DFT-PBEsol gives β-antimony tetroxide (C2/c) (-3% axial strain in the [100] direction) a lattice constant a of 11.71 Å, a lattice constant b of 4.912 Å, a lattice constant c of 5.430 Å, a density of 6.768 g/cm³, a mean distance to the nearest neighbour of 1.995 Å and a shortest distance from Sb to its first shell of neighbours of 1.975 Å. Experiment gives SbO2 (C2/c) a = 12.057, b = 4.835, c = 5.384 Å (single crystal, single-crystal X-ray diffraction, on the paper's own axes). Experiment gives unstrained SbO2 (orthorhombic, Pna21) a density of 6.64 g/cm³ (298 K).

SevenNet-0 (machine-learned potential) gives ordered Zn0.5Hg0.5Se0.5Te0.5 (Pmm2) (-0.5% biaxial strain parallel to (100)) (remark: without LO-TO splitting) a highest zone-center phonon of 159 cm-1.

DFT-PBEsol gives SiO2 (silica) (C2/c) (-1.5% axial strain in the [010] direction) (remark: doubtful) a hole mass (harmonic mean over directions) of 2.793 m_e.

DFT-PBEsol gives Ga4NPSb2 (R3m) a lattice constant a of 3.927 Å, a lattice constant c of 39.21 Å, a density of 5.397 g/cm³ and a mean distance to the nearest neighbour of 2.318 Å.

DFT-PBEsol predicts that KMnAs (P4/nmm) has a shear modulus (Hill average) of 18.75 GPa, a Young's modulus (Hill average) of 44.27 GPa, a largest spin moment on one atom of 3.506 μB, a Poisson's ratio (Hill average) of 0.180 and a longitudinal speed of sound in a polycrystal of 3.460 km/s. As measured, it has an ordered moment of 4.03 μB (powder, for Mn, 14 K, neutron diffraction).

DFT (LDA) gives ordered Hf0.25Ti0.75C (C2/m) a density of states within about 0.2 eV of the Fermi level of 0.151 states/eV per atom.

PBE+SOC predicts that Ti2CdSi (Pmmm) ([010], [100] shear strain component = +5.4%) has a density of states within about 0.2 eV of the Fermi level of 0.907 states/eV per atom and a mean Fermi velocity of 2.378 10⁵ m/s.

PBE+D3 gives SrBiSbO6 (P312) (at p = 20 GPa) a theoretical smallest direct gap of 1.722 eV.

PBE+D3(BJ) gives BiCl3 (P-3) a volume of 33.6 Å³/atom. Experiment gives BiCl3 (Pna21) a volume of 27.58 Å³/atom (diffraction).

DFT-PBEsol gives Sc2AlP3 (P-6m2) (at 2.5 GPa) a density of states within about 0.2 eV of the Fermi level of 0.192 states/eV per atom.

DFT-PBE gives AgCl (silver chloride) (F-43m) (+2% axial strain in the [110] direction) (remark: doubtful) a static dielectric constant of 7.5. Measurements on unstrained AgCl (Fm-3m) find a static permittivity of 11.1.

PET-OMat-S (machine-learned potential) gives ordered CdTe0.75Se0.25 (R3m) an elastic constant C44 of 13.43 GPa, a Poisson's ratio (Hill average) of 0.336, a longitudinal speed of sound in a polycrystal of 2.897 km/s, a transverse speed of sound in a polycrystal of 1.438 km/s and an elastic Debye temperature of 158.4 K.

DFT (LDA) gives NaLaSn2O6 (Pmm2) a volume of 12.9 Å³/atom.

DFT-r2SCAN gives a sheet of NbSSe (remark: doubtful) a work function of 6.00 eV.

PBE+D3(BJ) predicts that TaZrS4 (P2/m) has a formation energy of -1.41 eV/atom.

DFT-PBEsol gives a sheet of ScAlO3 (remark: doubtful) an ionization potential of 7.97 eV.

BLYP gives TiWO5 (Amm2) (+1.6% axial strain in the [010] direction) a density of states within about 0.2 eV of the Fermi level of 0.086 states/eV per atom, an energy relative to the unstrained cell of 3.062 meV/atom and a uniaxial stress, positive in tension of 4.476 GPa.

DFT-r2SCAN gives rock-salt europium telluride (remark: doubtful) a density of states within about 0.2 eV of the Fermi level of 0.428 states/eV per atom and a spin polarisation near the Fermi level of 92.26 %.

r²SCAN+D3(BJ) predicts that AuInCl4 (C2/m) has a theoretical band gap of 1.24 eV.

PBE+D2 gives ZnSnO2 (P4mm) an electron effective mass of 0.33 m_e.

EAM (force field) predicts that Fe3CoPtNi (P4mm) (remark: doubtful: it relaxed to a cell whose proportions differ from the given one's by over 8%) has a shear modulus (Hill average) of 68.57 GPa, a Young's modulus (Hill average) of 184.0 GPa, an elastic constant C11 of 237.0 GPa, an elastic constant C12 of 183.1 GPa, an elastic constant C13 of 171.8 GPa and an elastic constant C33 of 222.3 GPa.

rSCAN predicts that ordered Hf0.5Zr0.5N (Fdd2) (remark: doubtful: it includes the strain energy of another functional's geometry) has a formation energy of -1.97 eV/atom.

DFT-PBEsol predicts that ordered Cd0.75Mg0.25S0.5Se0.5 (Cmm2) has a formation energy of -0.78 eV/atom.

PBE+D3 gives Bi2Te (P-3m1) (-0.75% biaxial strain in the (0001) plane) a volume of 34.1 Å³/atom.

r²SCAN+rVV10 gives Sn3SSe5 (P3m1) (remark: doubtful: it includes the strain energy of another functional's geometry) a formation energy of -0.45 eV/atom.

DFT-PBEsol predicts that delafossite ScCuO2 (R-3m) (at p = 6 GPa) (remark: doubtful) has a hole mass (harmonic mean over directions) of 0.840 m_e.

DFT (LDA) predicts that VGe2Sb (R3m) has a density of states within about 0.2 eV of the Fermi level of 0.729 states/eV per atom and a mean Fermi velocity of 2.505 10⁵ m/s.

DFT-PBE gives Cs2CuAlCl6 (P4/mmm) a formation energy of -1.46 eV/atom.

PET-MAD-S 1.6 (machine-learned potential) gives AgAlMo2O8 (P2/c) a bulk modulus of 112 GPa.

DFT (LDA) predicts that ordered CsPbCl1.5Br1.5 (Cm) has a formation energy of -1.58 eV/atom.

DFT-PBE gives Ti2SnO6 (C222) a formation energy of -2.42 eV/atom.

SevenNet-l3i5 (machine-learned potential) gives Li2Pd3TeO8 (R-3m) a lowest optical phonon at the zone centre (negative if imaginary) of -226.2 cm⁻¹.